At the PBEsol level, α-trilithium nitride (+2% biaxial (0001) strain at constant perpendicular cell length) shows a lowest Γ-point phonon frequency excluding acoustic modes (imaginary reported as negative) of -38.11 1/cm.
According to SevenNet-l3i5 (machine-learned potential), Hf3V3Al6C10 (space group P-3m1) has a G_Hill of 122.2 GPa, a modulus of elasticity (Hill average) of 304.3 GPa, an elastic constant C11 of 359.6 GPa, an elastic constant C12 of 136.3 GPa, an elastic constant C13 of 110.8 GPa and an elastic constant C33 of 353.4 GPa.
According to HSEsol, a sheet of tungsten(IV) selenide (WSe2) has a computed band gap of 2.2 eV.
According to SevenNet-0+D3(BJ) (machine-learned potential), WMoS3Se (space group No. 8) (biaxially strained by -0.75% in the (100) plane) has an E_strain of 1.625 meV/atom and a mean in-plane normal stress in the tension-positive convention of -1.981 GPa.
At the LDA level, SnGeSeTe (space group No. 6) (shear strain of +3.6% between the [100] and [010] directions) shows an E_strain of 4.750 meV/atom and a tangential stress of 1.652 GPa.
According to SevenNet-l3i5 (machine-learned potential), Ga3AlAsSb3 (space group No. 156) has a volume of 28 Å^3/atom.
At the RPBE+D3 level, Mg2Zn4Se3Te3 (space group P3m1) shows a ΔH_f of -0.7 eV per atom.
According to PBEsol, CoNi2Si6 (space group No. 71) (under an applied pressure of 5 GPa) has a computed band gap of 0.0 eV.
At the B3LYP level, TiZrO4 (space group No. 115) (under an applied pressure of 3 GPa) shows a computed band gap of 4.2 eV. Measurements on TiZrO4 (alloy, Pbcn) at ambient pressure find a band gap of 3.65 eV (diffuse reflectance at room temperature).
At the LDA level, ReCrS4 (space group No. 187) shows a DOS near E_F (about ±0.2 eV) of 0.614 states/eV per atom.
At the PBEsol level, Mg3Zn2O5 (space group No. 12) (-1.5% uniaxial strain parallel to [001]) shows an E_strain of 2.009 meV/atom and an axial stress under uniaxial loading (tensile positive) of -4.260 GPa.
According to PET-OMat-S (machine-learned potential), MgW (space group No. 65) (biaxially strained by -1% in the (010) plane) has a lowest Γ-point phonon frequency excluding acoustic modes (imaginary reported as negative) of 107.3 1/cm.
According to PBE, rock-salt CdTe (space group Fm-3m) has a density of states at the Fermi energy of 0.542 states/eV per atom, an average Fermi velocity of 4.648 10⁵ m/s, a G_Hill of 18.22 GPa, a modulus of elasticity (Hill average) of 48.41 GPa, an elastic constant C11 of 82.28 GPa and an elastic constant C12 of 29.35 GPa. As measured, CdTe (F-43m) has a shear modulus of 14.2 GPa and a Young's modulus of 36.5 GPa.
At the PBE+D3(BJ) level, BaCd2P2 (space group No. 164) (biaxially strained by -0.8% in the (0001) plane) shows a volume of 25 Å^3/atom.
According to GW (G0W0@PBEsol), zinc-blende ZnSe (space group F-43m) (-4.5% biaxial strain in the (001) plane, other dimensions held) has a computed band gap of 2.4 eV. In experiments on ZnSe (F-43m), the band gap is 2.7 eV (p-type).
According to LDA, Nb2O3Se (space group No. 156) (biaxially strained by +1.5% in the (0001) plane) has a DOS near E_F (about ±0.2 eV) of 0.994 states/eV per atom.
At the PBEsol level, Sc2GaN3 (space group P-3m1) shows an average ε_∞ of 9.809.
According to PBE, Ta2O5 (space group Pmmn) (+1.5% biaxial strain in the (001) plane) has a computed band gap of 2.0 eV. In the lab, unstrained Ta2O5 (phase not stated) shows a band gap of 4.0 eV.
According to PET-OMAD-S (machine-learned potential), Sn3Si5 (space group No. 156) has a ΔH_f of 0.2 eV per atom.
According to PBEsol, barium metatitanate (BaTiO3) (space group No. 38) (biaxially strained by +2% in the (001) plane) has a lowest Γ-point phonon frequency excluding acoustic modes (imaginary reported as negative) of -201.6 1/cm, an average ε_∞ of 6.059 and a static refractive index n(0) averaged over directions of 2.462. In experiments on unstrained BaTiO3 (P4mm), the electronic permittivity is 5.8 (from n squared). In experiments on unstrained BaTiO3 (orthorhombic, Amm2), the refractive index is 2.395 (at 589 nm, least principal value).
According to r2SCAN, Al2PAs (space group No. 160) has a hole conductivity effective mass (directional harmonic mean) of 0.309 m0 and an energy difference ΔE with respect to the Cm phase of 1.16 meV/atom.
According to PBE, SbNbO4 (space group No. 65) has a computed band gap of 0.4 eV. Experimentally, SbNbO4 (Pna21) has a band gap of 3.12 eV (powder).
According to PBE+U, LiPdVO4 (space group No. 74) has a ΔH_f of -1.9 eV per atom.
According to PBEsol, Ba2ZrSnO6 (space group No. 123) has a volume of 14 Å^3/atom.
According to GW (G0W0@PBE), caesium lead triiodide (CsPbI3) (space group No. 221) has a computed smallest direct gap of 1.896 eV.
At the PBE level, SmMo2Fe10 (space group No. 71) shows a ΔH_f of 0.0 eV per atom.
According to PET-OMAD-S (machine-learned potential), GaAl5As6 (space group No. 25) (ε = +2% along [010], all other strain components zero) has an E_strain of 3.392 meV/atom and an axial stress under uniaxial loading (tensile positive) of 2.338 GPa.
At the PBE level, a sheet of InGaS2 (remark: doubtful) shows an E_vac − E_VBM of 6.2 eV.
At the optB88-vdW level, GaAl2B2N5 (space group No. 160) shows an effective mass of electrons of 0.42 m0.
At the PBEsol level, SrSnNbTiO6 (space group No. 216) (under an applied pressure of 7.5 GPa) shows a computed band gap of 0.0 eV.
According to HSE06, titanium orthosilicate (TiSiO4) (space group No. 65) has a computed band gap of 2.7 eV.
At the PBE level, Zr6Co7Sn16 (space group No. 225) shows a volume of 20 Å^3/atom.